Simulation summary

r2SCAN predicts that Rh has a density of states at the Fermi level of 1.240 states/eV per atom, a mean Fermi velocity of 6.409 10⁵ m/s, a shear modulus (Hill average) of 165.8 GPa, a Young's modulus (Hill average) of 416.6 GPa, an elastic constant C11 of 452.7 GPa and an elastic constant C12 of 200.9 GPa. Experimentally, it has a shear modulus of 147 GPa (fcc, 298 K, annealed), a Young's modulus of 386 GPa (fcc), a C11 of 412.6 GPa (single crystal, 300 K) and a C12 of 194 GPa (fcc, 300 K).
PBEsol gives ordered Ta0.75Nb0.25C in Pm-3m, no. 221 ((001) biaxial strain, ε = +0.8%) a density of states at the Fermi level of 0.351 states/eV per atom.
LAK predicts that MnCoNi6 in P4/mmm, no. 123 has a density of states at the Fermi level of 0.759 states/eV per atom, a spin polarisation near the Fermi level of -65.40 % and a largest spin moment on one atom of 3.651 μB.
r2SCAN gives a sheet of TiSnS2Se2 a density of states at the Fermi level of 0.175 states/eV per atom.
r2SCAN predicts that PtAu3Bi2Sn2 in P3m1, no. 156 (at a pressure of 2 GPa) has a density of states at the Fermi level of 0.407 states/eV per atom.
optB88-vdW predicts that ordered Hf0.6Zr0.4N in C2/m, no. 12 (uniaxial strain ∥ [001]: -2.4%, transverse dimensions constant) has a density of states at the Fermi level of 0.290 states/eV per atom.
r2SCAN predicts that Mo has a density of states at the Fermi level of 0.541 states/eV per atom and a mean Fermi velocity of 8.430 10⁵ m/s.
LDA predicts that zeta′-Ag2Ga (at a pressure of 6 GPa) (remark: doubtful) has a density of states at the Fermi level of 0.311 states/eV per atom.
PBE predicts that ordered Hf0.5Ti0.5N in Pmmn, no. 59 (shear strain of +2.4% between the [010] and [001] directions) has a density of states at the Fermi level of 0.306 states/eV per atom, an energy relative to the unstrained cell of 1.679 meV/atom and a shear stress of 2.098 GPa.
PBE gives GeBiGaSe4 in I-4m2, no. 119 a density of states at the Fermi level of 0.281 states/eV per atom.
BLYP gives CoPtGeSi in Pm, no. 6 a density of states at the Fermi level of 0.204 states/eV per atom.
PBEsol gives LaNbC2 in R-3m, no. 166 a density of states at the Fermi level of 0.258 states/eV per atom and a mean Fermi velocity of 4.467 10⁵ m/s.
r2SCAN predicts that GeSb in Fm-3m, no. 225 has a density of states at the Fermi level of 0.473 states/eV per atom and a mean Fermi velocity of 14.71 10⁵ m/s.
r²SCAN+rVV10+SOC gives NiPtSi2 in P21 (at 12 GPa) a density of states at the Fermi level of 0.162 states/eV per atom.
LDA predicts that TiSiS2 in Pmm2, no. 25 (uniaxial strain ∥ [100]: +1.5%, transverse dimensions constant) has a density of states at the Fermi level of 0.193 states/eV per atom, a mean Fermi velocity of 4.290 10⁵ m/s and a uniaxial stress, positive in tension of 2.304 GPa.
LDA gives NbGe2 in Fddd, no. 70 a density of states at the Fermi level of 0.440 states/eV per atom.
optB86b-vdW gives In2SbBi in P4mm, no. 99 (at a pressure of 6 GPa) a density of states at the Fermi level of 0.380 states/eV per atom.
r2SCAN gives B1 CdTe a density of states at the Fermi level of 0.402 states/eV per atom, a mean Fermi velocity of 4.657 10⁵ m/s, a shear modulus (Hill average) of 23.69 GPa, a Young's modulus (Hill average) of 62.07 GPa, an elastic constant C11 of 93.39 GPa and an elastic constant C12 of 35.01 GPa. Experimentally, CdTe (F-43m) has a shear modulus of 13.9 GPa (polycrystal) and a Young's modulus of 37.3 GPa.
PBEsol predicts that WPb2 in P6222, no. 180 has a density of states at the Fermi level of 0.696 states/eV per atom.
PBEsol gives layered LiTiO2 (lattice fixed to that of LiCrO2) a density of states at the Fermi level of 0.449 states/eV per atom.
PBEsol gives V5CN4 in I4/m, no. 87 a density of states at the Fermi level of 0.764 states/eV per atom.
LDA gives SnMoSe4 in P-6m2, no. 187 (at a pressure of 6 GPa) a density of states at the Fermi level of 0.343 states/eV per atom.
RPBE gives AgInTe2 in P3m1, no. 156 a density of states at the Fermi level of 0.224 states/eV per atom and a mean Fermi velocity of 2.325 10⁵ m/s.
PBEsol gives RuPd3 in P-6m2, no. 187 (at a pressure of 2 GPa) a density of states at the Fermi level of 1.488 states/eV per atom.
LDA predicts that Zn2AsI in P-6m2, no. 187 (at a pressure of 0.5 GPa) has a density of states at the Fermi level of 0.209 states/eV per atom and a mean Fermi velocity of 5.939 10⁵ m/s.
TPSS gives GaAlNAs in Pmm2, no. 25 (lattice fixed to that of GaAlNP) a density of states at the Fermi level of 0.144 states/eV per atom.
BLYP gives SbGa2AlP4 in P-4m2, no. 115 a density of states at the Fermi level of 0.140 states/eV per atom.
PBEsol gives Cu7Ga in P2/m, no. 10 a density of states at the Fermi level of 0.328 states/eV per atom.
PBE gives Ta2NbSi6 in C222, no. 21 (at a pressure of 7.5 GPa) a density of states at the Fermi level of 0.348 states/eV per atom.
PBEsol predicts that PtNiGeSi in Pmn21, no. 31 ((100) biaxial strain, ε = +1.5%) has a density of states at the Fermi level of 0.299 states/eV per atom, an energy relative to the unstrained cell of 4.252 meV/atom and a mean in-plane stress, positive in tension of 2.985 GPa.
r2SCAN gives ordered Cs0.2K0.8 in C2/m, no. 12 (remark: doubtful) a density of states at the Fermi level of 0.712 states/eV per atom.
PBEsol predicts that FeMoPBi in P3m1, no. 156 (shear strain of +2.25% between the [0001] and [1-100] directions) has a density of states at the Fermi level of 1.025 states/eV per atom, a mean Fermi velocity of 2.200 10⁵ m/s, a spin polarisation near the Fermi level of -49.42 %, a largest spin moment on one atom of 1.283 μB, an energy relative to the unstrained cell of 1.983 meV/atom and a shear stress of 1.694 GPa.